Q: What does PBEsol give for RuCo5 (P-62m)?
A: The total magnetic moment per atom is 0.96 μB per atom.

Task: estimate the PBEsol result for monoclinic FeCoPtNi (P2/m).
Answer: total magnetic moment per atom 1.39 μB per atom
Measurements on Fe0.25Co0.25Ni0.25Pt0.25 (alloy, Fm-3m) find a saturation moment per atom of 1.464 μB (magnetization isotherm at 50 K).

Task: estimate the MVS result for rhombohedral NpB₂Ge (R3̄m).
Answer: total magnetic moment per atom 0.85 μB per atom

Q: What does rMS-RPBEl give for Fe4N3 (I4/mmm) (spins alternating (110) planes) (remark: doubtful: the run may have ended in a false, metastable or unconverged electronic or spin state)?
A: The total magnetic moment per atom is 0.28 μB per atom.

Task: estimate the LDA result for TiGe (P-6m2) (on the lattice of SnGe).
Answer: total magnetic moment per atom 0.33 μB per atom

Q: What does MS0 give for tetragonal Ir₁₂Co₂Ru (I4/m)?
A: The total magnetic moment per atom is 0.26 μB per atom.

Q: What does r2SCAN give for Na2AuCoO4 (Pm) (+2% biaxial strain in the (100) plane, other dimensions held)?
A: The total magnetic moment per atom is 0.00 μB per atom.

Task: estimate the r2SCAN result for rhombohedral La₂VNiO₆ (R3̄) ((0001) biaxial strain, ε_∥ = +1%, ε_⊥ = 0) (remark: not the ground state).
Answer: total magnetic moment per atom 0.30 μB per atom

Q: What does PBEsol give for RbCuCrTe2 (I-4m2)?
A: The total magnetic moment per atom is 0.80 μB per atom.

Task: estimate the r²SCAN+rVV10 result for orthorhombic Cr₂OTeCl₂ (Pmmn) (under 1 GPa pressure).
Answer: total magnetic moment per atom 1.10 μB per atom

Task: estimate the WC result for Dy2BiO2 (I4/mmm) (at 10 GPa).
Answer: total magnetic moment per atom 1.98 μB per atom

Task: estimate the PBEsol result for tetragonal FeCo₂Ni₉ (P4/mmm) (under 2 GPa pressure).
Answer: total magnetic moment per atom 0.95 μB per atom

Q: What does LDA give for RuFe2AlC (P4/mmm) (spins up-up-down)?
A: The total magnetic moment per atom is 0.07 μB per atom.

Q: What does r2SCAN give for tetragonal Fe₅Ga₂Si (I4/mmm) ((001) biaxial strain, ε_∥ = +1.5%, ε_⊥ = 0)?
A: The total magnetic moment per atom is 1.30 μB per atom.

Q: What does PBEsol+U+SOC give for Pr2O2S (P-3m1) (+1.5% biaxial strain in the (11-20) plane)?
A: The total magnetic moment per atom is 0.78 μB per atom.

Q: What does r²SCAN+SOC give for tetragonal FePt₂Ni (P4/mmm)?
A: The total magnetic moment per atom is 1.27 μB per atom.

Q: What does PBEsol+SOC give for cubic CsMnC₃N₃ (Fm3̄m)?
A: The total magnetic moment per atom is 0.12 μB per atom.

Q: What does HSE06 give for orthorhombic Ni₅CoPd₃Pt (Pmm2) (remark: doubtful: the cell isn't fully relaxed)?
A: The total magnetic moment per atom is 0.86 μB per atom.

Task: estimate the r2SCAN result for trigonal Ni₇Cu₂ (P3̄1m) (under 4 GPa pressure).
Answer: total magnetic moment per atom 0.49 μB per atom

Q: What does MS-B86bl give for tetragonal Pd₆NiBi (P4/mmm)?
A: The total magnetic moment per atom is 0.18 μB per atom.

Task: estimate the r2SCAN result for orthorhombic Rh₂Ni₃ (Immm) ((001) plane strained biaxially by +1.5%) (remark: doubtful).
Answer: total magnetic moment per atom 0.88 μB per atom

Q: What does r²SCAN+rVV10 give for monoclinic Sc₄TiAsTe₂ (P2/m) (remark: not the ground state)?
A: The total magnetic moment per atom is 0.39 μB per atom.

Task: estimate the PBEsol result for tetragonal FePt₄Pd₄ (I4/mmm) (keeping the FePt₄Ni₄ lattice).
Answer: total magnetic moment per atom 0.53 μB per atom

Q: What does r2SCAN give for rhombohedral KRhF₆ (R3̄) ((101̄0) plane strained biaxially by +2%)?
A: The total magnetic moment per atom is 0.25 μB per atom.

Task: estimate the HSEsol result for hexagonal Mn₄GeC₂As (P6̄m2).
Answer: total magnetic moment per atom 1.54 μB per atom

Task: estimate the PBE+U result for Na2Ni2TeO6 (C2/m).
Answer: total magnetic moment per atom 0.00 μB per atom

Q: What does PBEsol give for rhombohedral AsNi₂GaO₆ (R3) (keeping the SbNi₂GaO₆ lattice)?
A: The total magnetic moment per atom is 0.00 μB per atom.

Q: What does WC give for hexagonal Fe₆BSi₂ (P6̄2m)?
A: The total magnetic moment per atom is 1.33 μB per atom.

Q: What does LDA give for tetragonal MnFeHfGe₂ (I4̄m2)?
A: The total magnetic moment per atom is 0.63 μB per atom.

Task: estimate the PBEsol result for rhombohedral GdCuO₃ (R3̄c).
Answer: total magnetic moment per atom 1.39 μB per atom

Task: estimate the WC result for Fe2MnNi (Fm-3m) (on the lattice of Fe2MnPt).
Answer: total magnetic moment per atom 2.41 μB per atom

Task: estimate the r2SCAN result for monoclinic Ag₇Ni₃ (C2/m).
Answer: total magnetic moment per atom 0.18 μB per atom